Task: estimate the PBE result for TlCdF3 in I4/mcm.
Answer: volume 17.8 Å³/atom

Task: estimate the r2SCAN result for zinc germanium nitride in P-4m2.
Answer: volume 11.3 Å³/atom
Measurements on ZnGeN2 (Pna21) find a volume of 11.40 Å³/atom (diffraction).

Q: What does r2SCAN give for BCuF5 in P2_1?
A: The volume is 13.9 Å³/atom.

Q: What does r2SCAN give for BiNaPt in P4/nmm?
A: The volume is 25.3 Å³/atom.

Q: What does r²SCAN+rVV10 give for lithium perchlorate in P-1?
A: The volume is 12.0 Å³/atom.
As measured, LiClO4 (Pnma) has a volume of 12.05 Å³/atom (diffraction).

Task: estimate the r2SCAN result for PtS2Tl2 in Pbam.
Answer: volume 24.3 Å³/atom

Task: estimate the r²SCAN+rVV10 result for BrLi7N2 in Cmmm.
Answer: volume 13.0 Å³/atom

Task: estimate the PBE result for cadmium metaphosphate in I-42m.
Answer: volume 22.1 Å³/atom
Experimentally, CdP2O6 (C2/c) has a volume of 13.41 Å³/atom (296 K, diffraction).

Q: What does PBE give for Ge2HfO6 in P4_2/mnm?
A: The volume is 10.8 Å³/atom.

Task: estimate the PBE result for BCoRe in Pnma.
Answer: volume 10.0 Å³/atom
In experiments on it, the volume is 9.94 Å³/atom (diffraction).

Q: What does r²SCAN+rVV10 give for Cs2S6Ti in C2/c?
A: The volume is 28.4 Å³/atom.

Q: What does r2SCAN give for S12Sb4Si3 in P23?
A: The volume is 38.2 Å³/atom.

Task: estimate the r2SCAN result for Hf3Mn2Ir in P-3m1.
Answer: volume 17.7 Å³/atom

Q: What does r2SCAN give for BiMnSe2I in C2/m?
A: The volume is 28.2 Å³/atom.

Task: estimate the r²SCAN+rVV10 result for B2Be3Si in I-42d.
Answer: volume 8.6 Å³/atom

Task: estimate the r2SCAN result for Na2O10Rb3Y5 in P-1.
Answer: volume 16.1 Å³/atom

Q: What does r2SCAN give for KMnO2 in C2/m?
A: The volume is 13.5 Å³/atom.

Q: What does r2SCAN give for FeGaMn2 in Cmcm?
A: The volume is 13.2 Å³/atom.

Task: estimate the r2SCAN result for Cu3KO2 in C2/c.
Answer: volume 20.1 Å³/atom

Q: What does r²SCAN+rVV10 give for BaCl6Hf in P4_2/m?
A: The volume is 30.8 Å³/atom.

Task: estimate the HSE06 result for copper niobium selenide in I-42m.
Answer: volume 22.3 Å³/atom

Q: What does r²SCAN+rVV10 give for Ca6NiMn2N6 in R-3?
A: The volume is 14.6 Å³/atom.

Task: estimate the r²SCAN+rVV10 result for F12SrV2 in P-4m2.
Answer: volume 14.6 Å³/atom

Task: estimate the r²SCAN+rVV10 result for AgCl6Rb2V in C2/m.
Answer: volume 26.6 Å³/atom

Q: What does r²SCAN+U give for Cl4Co3Te in I2_12_12_1?
A: The volume is 34.3 Å³/atom.

Q: What does r2SCAN give for NaBa2VO5 in I4cm?
A: The volume is 17.3 Å³/atom.

Task: estimate the HSE06 result for Cr2O4Th in I4_1/a.
Answer: volume 12.4 Å³/atom

Q: What does r²SCAN+U give for zinc-blende cobalt(II) oxide in F-43m?
A: The volume is 11.9 Å³/atom.
Measurements on CoO (Fm-3m) find a volume of 9.68 Å³/atom (diffraction).

Task: estimate the r²SCAN+D3 result for Cl4Cu3 in P-43m.
Answer: volume 20.3 Å³/atom

Task: estimate the r2SCAN result for Cl2I2Tc in P2/c.
Answer: volume 32.9 Å³/atom

Q: What does r²SCAN+U give for CrVCl2F4 in C2/c?
A: The volume is 19.3 Å³/atom.

Q: What does r²SCAN+U give for BeVF4 in Cmcm?
A: The volume is 11.4 Å³/atom.